First-principles data

Calculations on a rhodium dopant on an iridium site (Rh_{Ir}) in BaIrSnGe in P4/nmm (1 in every 8 substituted) with DFT-r2SCAN yield a D(E) averaged from about 0.4 eV below to about 0.4 eV above E_F of 0.385 states/eV per atom.
Calculations on K5CuSb2 in R-3m with DFT-HSE06 yield a calculated minimum direct energy gap of 1.676 eV.
Calculations on rocksalt scandium mononitride with DFT-PBEsol yield a lattice constant a of 4.466 Å. Experimentally, it has a = 4.496 Å (face-centred cubic).
With SOGGA, we obtain for Ti5V3C2N2(010) surface in Cm (10.2-Å-thick slab) a D(E) averaged from about 0.2 eV below to about 0.2 eV above E_F of 0.733 states/eV per atom and a spin polarization near the Fermi level of 3.67 %.
Calculations on Co4Fe4Pd3PtNi4 in C2/m with PET-OMat-S (machine-learned potential) yield a bulk modulus K of 168 GPa.
Calculations on the neutral gold self-interstitial (Au_{i}) in Sr8Pd5Au in I-4 (28-atom supercell, referenced to the pure elements) with TM (remark: doubtful: it includes the strain energy of another functional's geometry) yield a formation enthalpy of -0.7 eV.
With r2SCAN+D3(BJ), we obtain for a phosphorus dopant on a selenium site (P_{Se}) (6-fold site) in Sb2Se2Te in R3m (1 in every 14 substituted) a lattice constant a of 4.091 Å, a unit-cell edge length c of 29.50 Å, a doped-site bond distance d_avg, averaged over the 6 nearest neighbours of 2.857 Å and a per-atom volume change ΔV/V_0 of -1.263 %.
With DFT-HSE06, we obtain for Cu substituting for Ca in CaMnF6 in R-3 (1 in 4) (remark: doubtful: it includes the strain energy of another functional's geometry) a substitution energy of 7.7 eV.
Calculations on LaGa3(001) surface in C2/m (13.9-Å-thick slab) with r2SCAN+SOC yield a calculated band gap E_g of 0.0 eV.
Calculations on orthorhombic bismuth metasilicate in Cmc21 with DFT-PBEsol yield a V/N of 14 A^3/atom.
Calculations on a neutral lanthanum-site vacancy (V_{La}) (8-fold site) in La8SiBi5 in I-4 (cell size N_atoms = 28) with DFT-r2SCAN yield a D(E) averaged from about 0.4 eV below to about 0.4 eV above E_F of 0.812 states/eV per atom.
Calculations on Fe3Co5 in I4/mmm with DFT-PBEsol yield a bulk modulus K of 207 GPa.
Calculations on FeMn2Co3Pt4 in Amm2 with DFT-PBEsol (remark: doubtful: the cell and its end members may not have kept one structure) yield a mixing energy relative to FeCo5Pt4 and FeMn5Pt4 in the Amm2 structure of -1.089 meV/atom.
Calculations on the (001) surface of TlMnCl3 in Pnma (7.2 Å film) with HSE12s yield a conduction band minimum below the vacuum level of 2.7 eV.
Calculations on WCo3Ni4 in I4/mmm with vdW-DF2 yield a D(E) averaged from about 0.4 eV below to about 0.4 eV above E_F of 1.156 states/eV per atom, a spin polarization near the Fermi level of -32.12 % and a max. atomic spin moment m_s of 1.615 Bohr magnetons.
With optB88-vdW, we obtain for the (010) surface of Sn3Si6C in Imm2 (5.9 Å film) a WF of 4.6 eV.
Calculations on BaPdCuGa(11-20) surface in R3m (8.7-Å-thick slab) with DFT-PBEsol yield a WF of 3.2 eV.
With DFT-PBEsol, we obtain for avogadrite (KBF4) in Pnma a V/N of 14 A^3/atom. In experiments on it, the volume is 13.90 Å³/atom (diffraction).
Calculations on K2PbSeTe in P21/m with DFT-PBEsol yield a directionally averaged hole effective mass (harmonic mean) of 0.619 m0, a Hill shear modulus of 5.95 GPa, a Young's modulus E in the Hill approximation of 15.59 GPa, a ν (Hill average) of 0.309 and a polycrystalline longitudinal sound velocity of 2.297 km s⁻¹.
With rev-vdW-DF2, we obtain for Pt5Ni3Ge7Si in Pm a D(E) averaged from about 0.4 eV below to about 0.4 eV above E_F of 0.321 states/eV per atom.
With DFT-PBEsol, we obtain for a (110) slab of Cs2NaTiCl6 (~11 Å thick, outermost Cl replaced by F) a WF of 3.2 eV.
With HSE12s, we obtain for CaSnF6(001) surface in Fm-3m (4.2-Å-thick slab) a calculated band gap E_g of 8.3 eV.
Calculations on Pt9LiAg2 in P-3m1 with vdW-DF3-opt1 yield a V/N of 15 A^3/atom.
Calculations on Au2Cu(10-10) surface in P-62m (13.0-Å-thick slab) with vdW-DF3-opt1 (remark: doubtful: it includes the strain energy of another functional's geometry) yield a surface energy γ of 1.3 J m-2.
With DFT-PBEsol, we obtain for Rb3As2(110) surface in C2/c (6.3-Å-thick slab) a surface energy γ of 0.1 J m-2.
Calculations on CrIr3(111) surface in Pm-3m (4.4-Å-thick slab) with DFT-HSE06 (remark: doubtful) yield a WF of 5.0 eV.
With r2SCAN+D3(BJ), we obtain for BaSrSn2O4 in Pmm2 a V/N of 22 A^3/atom.
Calculations on Pd4CuAl3 in P4/mmm with DFT-r2SCAN yield a V/N of 14 A^3/atom.
With PET-OMat-S (machine-learned potential), we obtain for a zinc dopant on a manganese site (Zn_{Mn}) in V6MnIn in Pm-3 (1 in every 4 substituted) a substitution energy of 0.1 eV.
With DFT-r2SCAN, we obtain for a neutral Hg vacancy (site 2 of 3) in CdHg3Zn2Te6 in Pm (24-atom cell) a mean radial shift ⟨Δr⟩ of the defect's first neighbours (negative if inward) of -0.250 Å and a maximum host-atom displacement of 0.270 Å.
Calculations on Pd8AuSn2 in Immm with SG4 yield a D(E) averaged from about 0.4 eV below to about 0.4 eV above E_F of 0.484 states/eV per atom.
With DFT-r2SCAN, we obtain for Ti2Nb6GaB7 in Cm (near configuration) a d_min(Ga–Ga) of 2.245 Å.